Simulation summary

- ordered Ga1.5Al0.5NSb in R3m: DFT (PBEsol) cell volume per atom 18.5 Å3/atom
- Al3Pt4Ti in P4/mmm: DFT (r2SCAN) cell volume per atom 14.8 Å3/atom
- ordered Al2Se0.5S2.5 in Cm: r2SCAN+D3(BJ) cell volume per atom 20.0 Å3/atom
- ordered NiAl0.75In1.25 in P-43m: HISS cell volume per atom 17.6 Å3/atom
- Zn2NiCo in P4/mmm: DFT (PBEsol) cell volume per atom 11.3 Å3/atom
- MoPAs in Cmc21: BEEF-vdW cell volume per atom 16.1 Å3/atom
- MgSi in Pnma: DFT (r2SCAN) cell volume per atom 18.8 Å3/atom
- CrHf2N in R-3m: hybrid DFT (HSE06) cell volume per atom 16.4 Å3/atom
- ordered CuAlTe1.5Se0.5 in C2: DFT (LDA) cell volume per atom 25.0 Å3/atom
- In2VNb5 in I4/mmm: DFT (r2SCAN) cell volume per atom 18.3 Å3/atom
- Ga2MgSe2STe in P1: PET-OMat-S (machine-learned potential) cell volume per atom 27.3 Å3/atom
- In2Ga3P4Sb in Cm: HSEsol cell volume per atom 23.4 Å3/atom
- GaAlSrPo4 in I222: HISS cell volume per atom 35.8 Å3/atom
- CoMnB in Ima2: AM05 cell volume per atom 8.5 Å3/atom
- ordered Cd0.6Zn0.4S0.2Te0.8 in Cm, (010) in-plane biaxial strain of -2.4%: DFT (PBEsol) cell volume per atom 28.7 Å3/atom
- ZnCuSr2N in P4/mmm: hybrid DFT (HSE06) cell volume per atom 22.0 Å3/atom
- InAlTe2 in C2/m: SevenNet-0 (machine-learned potential) cell volume per atom 29.5 Å3/atom
- W3Nb in Immm, at a pressure of 4 GPa: HISS cell volume per atom 15.9 Å3/atom
- Ba2RbO6At in R-3: DFT (r2SCAN) cell volume per atom 18.5 Å3/atom
- ordered Mg0.5Hg0.25Zn0.25S in P3m1, at a pressure of 1 GPa: DFT (PBEsol) cell volume per atom 22.0 Å3/atom
- Rb2SnCl6 in P-3m1: DFT (PBEsol) cell volume per atom 29.0 Å3/atom; vs experiment: Rb2SnCl6 (Fm-3m): volume = 28.94 Å³/atom (diffraction)
- InCu2Ta in Fm-3m, (110) in-plane biaxial strain of +2%: hybrid DFT (HSE06) cell volume per atom 15.8 Å3/atom
- Al2Hf in Cmmm: DFT (PBEsol) cell volume per atom 17.3 Å3/atom
- Ta2P3 in P-6m2: optPBE-vdW cell volume per atom 17.3 Å3/atom
- ordered Mg0.2Hg0.8S0.2Te0.8 in Imm2: SOGGA cell volume per atom 31.6 Å3/atom
- Ga2InCo3Sc6 in Cmmm: PET-OMat-S (machine-learned potential) cell volume per atom 17.8 Å3/atom
- In6N4PAs in P3m1: DFT (PBEsol) cell volume per atom 18.7 Å3/atom
- ordered Sr1.5Ca0.5NF in R-3m: DFT (r2SCAN) cell volume per atom 18.1 Å3/atom
- Hg3ZnSTe3 in Amm2: Stillinger-Weber (force field) cell volume per atom 29.7 Å3/atom
- Mn3Mg2O8 in P63mc: r2SCAN0 cell volume per atom 9.9 Å3/atom
- InGa3Al2P6 in Pmm2: PET-OMAD-S+D3(BJ) (machine-learned potential) cell volume per atom 20.5 Å3/atom
- Pb3GeSn2 in P3m1: hybrid DFT (HSE06) cell volume per atom 36.2 Å3/atom